fluorite CdF₂, uniaxial strain ε = -2.25% along [111] by rSCAN => calculated minimum direct band gap 4.055 eV [measured: unstrained CdF2 (Fm-3m): smallest direct gap = 8.7 eV]
Ag₂Cu₃Zn (P4/mmm) by PET-OMat-S (machine-learned potential) => formation energy 0.03 eV atom⁻¹
BaIrRhO₆ (P312), uniaxial strain ε = -0.5% along [0001] by DFT (PBEsol) => lowest zone-centre optic mode frequency (negative when imaginary) 86.42 1/cm
YScC (P2/m) by r2SCAN meta-GGA => mean density of states in a window of roughly ±0.4 eV centred on EF 0.691 states/eV per atom, maximum phonon frequency at Γ (simulation cell) 545.6 1/cm, energy of mixing ΔE_mix (reference states: Y₂C and Sc₂C, both in space group R-3m) 21.98 meV/atom
Ti2Ag (I4/mmm), -2% uniaxial strain along [100] by EAM (force field) => ΔE vs. the undeformed cell 2.463 meV/atom, uniaxial stress σ (positive in tension) -2.331 GPa
LaPtIrGe2 (I-4m2) by N12 => volume per atom 18.2 Å3/atom
HfNbTiN3 (P312) by r2SCAN meta-GGA => calculated band-gap energy 0.00 eV
SnSi2 (I-4m2), +2% biaxial strain in the (001) plane by DFT (PBEsol) => volume per atom 24.9 Å3/atom
Sr₄ZrPb₃O₁₂ (P-1) by r2SCAN meta-GGA (remark: doubtful) => direction-averaged hole mass mh (harmonic mean) 1.027 m0
Mo2N (Pnnm) by rev-vdW-DF2 (remark: doubtful: it includes the strain energy of another functional's geometry) => formation energy -0.40 eV atom⁻¹ [measured: Mo2N (phase not stated): formation enthalpy = -19.5 kcal/mol (298.15 K, combustion calorimetry)]
HfPd (P2₁/m) by HSE12s => mean density of states in a window of roughly ±0.2 eV centred on EF 0.514 states/eV per atom, Fermi velocity averaged over the Fermi surface 3.783 10⁵ m/s
Ca₄TeSeF₄ (Cmmm), biaxial ε∥ = +3%, (001) plane by GLLB-SC => calculated band-gap energy 3.95 eV
ScAgGa (P-6m2), -0.75% uniaxial strain along [1-100] by PET-MAD-S 1.6 (machine-learned potential) => ΔE vs. the undeformed cell 0.456 meV/atom, uniaxial stress σ (positive in tension) -1.097 GPa
Ba₂AuBi (Fm-3m) by evGW0@r²SCAN => calculated band-gap energy 0.92 eV
VRh (Cmmm), +4.5% biaxial (100) strain at constant perpendicular cell length by HISS (remark: without LO-TO splitting) => maximum zone-center phonon frequency (no LO-TO splitting) 342 1/cm
YRhAl₅ (P4/mmm) by DFT (PBEsol) => calculated band-gap energy 0.00 eV
B₇P₂Bi₃Sb₂ (R3m), at p = 2.5 GPa by r2SCAN meta-GGA => lowest zone-centre optic mode frequency (negative when imaginary) 42.64 1/cm
Cs₂NaInI₄ (P2/m) by PET-MAD-S 1.6 (machine-learned potential) => formation energy -1.47 eV atom⁻¹
ZrAgGa₂ (P4/mmm) by DFT (PBEsol) => ρ(300 K) 15.7 μΩ·cm
CoPd₅ (Cmmm) by HSE06 hybrid DFT => magnetization M 0.69 μ_B/atom
CsLiCu₂Br₄ (I222), uniaxial strain ε = -1% along [100] by DD-RSH-CAM (remark: doubtful: the differences between the cells may be largely numerical noise or rounding) => calculated band-gap energy 5.87 eV
ScAuSe₂ (R3m) by RPA@r²SCAN => formation energy -1.07 eV atom⁻¹
FeIr₂Al₃ (P4/mmm) by MS2 => magnetization M 0.00 μ_B/atom
Ge₃Si₃C₂ (Pmm2), at p = 6 GPa by SevenNet-0 (machine-learned potential) (remark: doubtful: it relaxed to a cell whose proportions differ from the given one's by over 8%; without LO-TO splitting) => maximum zone-center phonon frequency (no LO-TO splitting) 749 1/cm